## WMoSe4 [Pmmn], free-standing 2D crystal, 1-layer-thick film
HSE06@PBE results
computed VBM–CBM gap: 1.96 eV
experiment: Mo0.5W0.5Se2 (monolayer, P63/mmc): optical gap 1.65 eV (monolayer, 12 K, photoluminescence)

## Pb6S5Se [P-3m1]
HSE results
computed VBM–CBM gap: 0.73 eV

## RhCo [R-3m], (10-10)-oriented surface, 4.6-Å-thick slab
GGA-PBE results
computed VBM–CBM gap: 0.00 eV

## Ge [P43212], (001) surface, 5.4 Å film, hydrogen-capped
HSE results
computed VBM–CBM gap: 2.45 eV